Computed values

Formula	Case	Method	Remark	Highest phonon wavenumber at q = 0 (without LO–TO splitting) [1/cm]	measured
B2 RuGa	-1% (110) biaxial strain	LDA	without LO-TO splitting	247	-
β-dimagnesium silicide	-1.5% (001) biaxial strain	r2SCAN	without LO-TO splitting	299	unstrained Mg2Si (Fm-3m): highest zone-centre phonon = 267 cm⁻¹ (at 300 K)